Computed values

## Au1 Nb3 in Pm-3n, cubic
DFT-PBEsol results
bulk modulus B: 206 GPa

## Ga2 In2 S1 Se3 in Cm, monoclinic
PBE+D3(BJ) results
average layer-to-layer distance: 8.086 Å

## In2 S1 Se1 in R3m, rhombohedral, two-dimensional structure, 1 layer
HSE06@PBE results
remark: doubtful
ionization potential: 6.80 eV

## Al1 Ga2 Ta1 in I-4m2, tetragonal
DFT-PBEsol results
lowest zone-center optical phonon frequency (negative if imaginary): 102.2 cm-1

## ZrSSe in P63mc
PBE+D3(BJ) results
cell parameter a: 3.599 Å
lattice constant c: 12.19 Å
density: 4.911 g/cm3
average nearest-neighbor distance: 2.610 Å
average layer-to-layer distance: 6.096 Å

## NaZnSb (sodium zinc antimonide) in P4/nmm, tetragonal
DFT-r2SCAN results
electronic density of states near the Fermi level (within about 0.2 eV): 0.084 states/eV per atom

## Mn1 P1 S2 Se1, two-dimensional structure
DFT-PBE results
remark: not the ground state
highest spin moment of any atom: 3.972 Bohr magnetons

## Bi1 Na6 Sb1(11-20) surface in P-6m2, hexagonal, 10.9 Å film
PBE+D3 results
ionization potential: 2.99 eV

## I1 Mo1 P1 in P6_3mc, hexagonal, two-dimensional structure, 3 layers
LDA (VWN) results
electronic density of states near the Fermi level (within about 0.2 eV): 0.398 states/eV per atom

## Hf1 N3 Ti1 Zr1(010) surface in Imm2, orthorhombic, 4.4 Å film
revPBE results
electronic density of states near the Fermi level (within about 0.2 eV): 0.448 states/eV per atom

## Sr3HfTa2O9 in Cmmm
DFT-PBE results
calculated energy band gap: 0.00 eV

## In1 Ni2 Sb1 in Pmn2_1, orthorhombic
PET-OMat-S (machine-learned potential) results
remark: without LO-TO splitting
maximum zone-center phonon frequency (no LO-TO splitting): 221 cm-1

## Mg5 S6 Zn1 in Cmmm, orthorhombic, neutral V_{S} center (site 2 of 4), 24-atom cell, from the pure elements
DFT-PBEsol results
E_f: 3.06 eV

## Mn1 Ni1 Se2 in R3m, rhombohedral, two-dimensional structure, 2 layers
rev-vdW-DF2 results
average nearest-neighbor distance: 2.361 Å
thickness between the outermost atoms: 9.563 Å
average layer-to-layer distance: 6.244 Å

## AlSb (aluminium antimonide), (110) surface, 19.8 Å film
DFT (LDA) results
calculated energy band gap: 0.67 eV
experiment: bulk AlSb (sphalerite, F-43m): band gap 1.6 eV (298 K)

## Al1 N4 Sc2 Y1 in Cm, monoclinic
PET-MAD-S 1.6 (machine-learned potential) results
atomic volume: 11.6 Å3/atom

## Mo2 N3 Zr1 in P6_322, hexagonal
DFT (LDA) results
electronic density of states near the Fermi level (within about 0.4 eV): 0.402 states/eV per atom

## K6 Mn1 Se4 in P6_3mc, hexagonal, neutral V_{Se} center (7-fold site), 44-atom cell, from the pure elements
PET-OMat-S (machine-learned potential) results
E_f: 3.76 eV

## Zr2CSn MAX phase in P63/mmc, Si substituting for C, 1 in 8
PW91 results
electronic density of states near the Fermi level (within about 0.4 eV): 0.405 states/eV per atom

## HfZrSi2O8 in I-4m2, neutral O vacancy (site 2 of 2), 36-atom cell
HSE06@PBE results
calculated largest E_g near the Fermi energy: 4.189 eV
calculated E_gap (HOMO-LUMO): 4.189 eV

## SnSe, sheet
DFT-PBEsol results
electron affinity: 3.49 eV

## chalcopyrite copper gallium selenide
DFT-PBEsol results
cell parameter a: 5.569 Å
lattice constant c: 11.07 Å
experiment: a = 5.6 Å (experimental value quoted from Hahn et al.)

## Pb3 Se2 Te1(110) surface in I4/mmm, tetragonal, 9.3 Å film
PBE0@PBE results
calculated energy band gap: 1.66 eV

## Br5 Cl1 Cs2 Pb1 Sn1 in Amm2, orthorhombic
DFT-PBEsol results
atomic volume: 38.6 Å3/atom